cubic KSF was studied in r2SCAN (remark: without LO-TO splitting), where its highest optical phonon frequency at Γ equals 732 1/cm. Measurements on K2SiF6 (Fm-3m) find a highest zone-centre phonon of 740 cm⁻¹ (powder, infrared absorption in Nujol mull).
Within r2SCAN, CaCd(SeCN)4 (C2, No. 5) (remark: without LO-TO splitting) is found to have a highest optical phonon frequency at Γ of 2176 1/cm.
Ca2TiO4 (P21/c) was studied in r2SCAN (remark: without LO-TO splitting), where its highest optical phonon frequency at Γ equals 827 1/cm.
NaLiBr2 (Pmc21) was studied in r2SCAN (remark: without LO-TO splitting), where its highest optical phonon frequency at Γ equals 330 1/cm.
KBaIrH6 (F-43m) was studied in r2SCAN (remark: without LO-TO splitting), where its highest optical phonon frequency at Γ equals 2022 1/cm.
potassium hafnium fluoride (P-3, No. 147) was studied in r2SCAN+rVV10 (remark: without LO-TO splitting), where its highest optical phonon frequency at Γ equals 598 1/cm.
Within r2SCAN+rVV10, TlGe2SbSe6 (P1, No. 1) (remark: without LO-TO splitting) is found to have a highest optical phonon frequency at Γ of 303 1/cm.
CsPdTlP2 (Cmcm, No. 63) was studied in r2SCAN+rVV10 (remark: without LO-TO splitting), where its highest optical phonon frequency at Γ equals 501 1/cm.